Computed values

In experiments on unstrained GeO2 (P42/mnm), the volume is 9.26 Å³/atom (diffraction). DFT (r2SCAN) predicts that beta-cristobalite-type germanium(IV) oxide [I-42d] (+3% (001) biaxial strain) has a V/N of 16.6 Å³ per atom.
DFT (r2SCAN) gives La4Pt4Bi3Sb [Imm2] a lowest zone-center optical phonon frequency (negative if imaginary) of -52.36 cm⁻¹.
DFT (r2SCAN) predicts that Nb2C [P-3m1] (-3.6% uniaxial strain along [0001], other dimensions held) (remark: without LO-TO splitting) has a highest phonon wavenumber at q = 0 (without LO–TO splitting) of 636 cm⁻¹.
hybrid DFT (HSE06) gives CsSn4Bi3 [P4/mmm] a lowest zone-center optical phonon frequency (negative if imaginary) of 25.31 cm⁻¹.
BEEF-vdW gives HfPtPd2 [P4/mmm] a ΔEf of -0.92 eV per atom.
MS1 predicts that Pb3ZnSSe3 [Amm2] has a V/N of 28.2 Å³ per atom.
DFT-PBEsol predicts that Mg2YSi2 [I4/mmm] has a density of states within about 0.2 eV of the Fermi energy of 0.404 states/eV per atom, an orientationally averaged unscreened plasma frequency of 4.941 eV, a free-carrier plasma energy in the ab plane of 4.418 eV, a ħω_p,c of 5.849 eV, a (ρλ)_avg over directions of 14.69 10⁻¹⁶ Ω m² and a resistivity–mean free path product in the basal plane of 18.03 10⁻¹⁶ Ω m².
DFT-PBEsol gives Pb3Sn3Se2Te4 [C2/m] (remark: without LO-TO splitting) a highest phonon wavenumber at q = 0 (without LO–TO splitting) of 121 cm⁻¹.